Calculated properties

Compound & Space group & Case & Functional & Volume [Å3/atom] & experimental value \\
\hline
RbCrClF2 & Cmcm & - & r²SCAN+U & 22.1 & - \\
HfNiBi2O6 & R3 & - & DFT-r2SCAN & 13.3 & - \\
ReNbO6 & P21/m & - & DFT-r2SCAN & 14.6 & - \\
vanadium(V) oxide & I41 & - & r²SCAN+U & 23.4 & V2O5 (Pmmn): volume 12.91 Å³/atom (diffraction) \\
Zn17Np2 & R-3m & - & DFT-r2SCAN & 15.8 & - \\
CaBaCs2Cl6 & Fm-3m & - & r²SCAN0 & 36.7 & - \\
Cu4TiTe2 & R-3m & - & rev-vdW-DF2 & 18.5 & - \\
EuPb & P4/mmm & - & r²SCAN+rVV10 & 30.4 & volume 31.31 Å³/atom (diffraction) \\
CoLi3Br2Cl3 & C2/m & - & r²SCAN+rVV10 & 19.4 & - \\
U3Os3Sb4 & I-43d & no spin & r²SCAN+rVV10 & 21.5 & - \\
ZrSbO3F3 & R3 & - & DFT-r2SCAN & 14.9 & - \\
PbTaS3 & Pma2 & - & r²SCAN+rVV10 & 22.6 & - \\
FePrO3 & I4/mmm & - & DFT-r2SCAN & 11.9 & FePrO3 (Pnma): volume 11.90 Å³/atom (diffraction) \\
VMnSr2O6 & Fm-3m & - & PBE+U & 12.0 & - \\
Ti2Pb5O9 & Imm2 & - & r²SCAN+rVV10 & 16.3 & - \\
Ba3Rh5In & P-3m1 & - & DFT-r2SCAN & 21.3 & - \\
Cs2MgH4 & I4/mmm & - & DFT-r2SCAN & 19.6 & Cs2MgH4 (Pnma): volume 23.59 Å³/atom (diffraction) \\
Th2P2Te & P-3m1 & - & r²SCAN+rVV10 & 29.2 & - \\
NiK2F5 & P4/mmm & - & DFT-HSE06 & 16.7 & - \\
aluminate sodalite Al6Sr4O12S & - & - & DFT-r2SCAN & 17.3 & - \\
CsTbSe2 & P63/mmc & - & DFT-PBE & 33.2 & - \\
Re5W3Ta8S2 & P4mm & - & r²SCAN+rVV10 & 16.3 & - \\
Sr2GeP4 & P-4c2 & - & DFT-r2SCAN & 26.0 & - \\
cubic barium disilicide & - & - & DFT-PBE & 25.6 & BaSi2 (P-3m1): volume 25.20 Å³/atom (diffraction) \\
RuGd & Pm-3m & - & DFT-r2SCAN & 19.9 & - \\
hafnia & Pca21 & spin-paired calculation & DFT-r2SCAN & 11.1 & HfO2 (P21/c): volume 11.53 Å³/atom (diffraction) \\
vanadium monoxide & Amm2 & - & r²SCAN+U+rVV10 & 9.9 & VO (Fm-3m): volume 8.57 Å³/atom (diffraction) \\
LuSr2SbO6 & R-3 & - & DFT-HSE06 & 13.8 & - \\
chromium tantalate & Cmmm & - & DFT-PBE & 11.1 & - \\
HgPbTl2Se4 & I-42m & - & r²SCAN+rVV10 & 28.1 & - \\
MnSrGe & P4/nmm & - & DFT-r2SCAN & 24.1 & volume 24.26 Å³/atom (diffraction) \\
NaSbSe2 & C2/c & - & DFT-PBE & 27.9 & - \\